compound, space group, theory, volume [Å3/atom], measured
rhombohedral MgBi₂S₄, "R3̄m, #166", r2SCAN+rVV10, 23.8, -
orthorhombic Ba₄O₃I₂, "C222, #21", r2SCAN+rVV10, 30.5, -
rock-salt LaN, Fm-3m, r²SCAN, 18.7, volume = 18.62 Å³/atom (diffraction)
orthorhombic BaRbF₃, "Pnma, #62", r²SCAN, 22.9, -
hexagonal ZnIr₃, "P6̄m2, #187", r²SCAN, 14.0, -
hexagonal PdBaLi, "P6₃/mmc, #194", r²SCAN, 26.9, -
monoclinic Cs₆LaScAs₄O₁₆, "P2/m, #10", r²SCAN, 19.1, -
trigonal BiAc₂I₂, "P3̄m1, #164", vdW-DF-cx, 42.7, -